{"formula": "B2 AlRu", "sg": "Pm-3m", "xc": "optB86b-vdW", "density of states N(E) averaged over approximately E_F ± 0.2 eV [states/eV per atom]": 0.799, "Fermi velocity averaged over the Fermi surface [10⁵ m/s]": 5.532}
{"formula": "B2 NiAl", "sg": "Pm-3m", "case": "at 4 GPa", "xc": "GGA-PBE", "density of states N(E) averaged over approximately E_F ± 0.2 eV [states/eV per atom]": 0.403, "Fermi velocity averaged over the Fermi surface [10⁵ m/s]": 7.462}
{"formula": "TiMo3CN3", "sg": "P3m1", "case": "+2.25% shear strain between [1-100] and [0001]", "xc": "GGA-PBEsol", "density of states N(E) averaged over approximately E_F ± 0.2 eV [states/eV per atom]": 0.310, "elastic strain energy [meV atom⁻¹]": 3.877, "tangential stress [GPa]": 5.574}
{"formula": "FeAl (iron monoaluminide)", "sg": "No. 221", "case": "+1.6% biaxial strain in the (001) plane, other dimensions held", "xc": "LDA", "density of states N(E) averaged over approximately E_F ± 0.2 eV [states/eV per atom]": 1.058, "Fermi velocity averaged over the Fermi surface [10⁵ m/s]": 3.174, "near-E_F spin polarization [%]": -75.20, "largest atomic spin magnetic moment [Bohr magnetons]": 0.771, "elastic strain energy [meV atom⁻¹]": 8.134, "avg. in-plane stress (+ = tension) [GPa]": 6.740, "experiment": "unstrained FeAl (Pm-3m): ordered moment 0 μB (for Fe)"}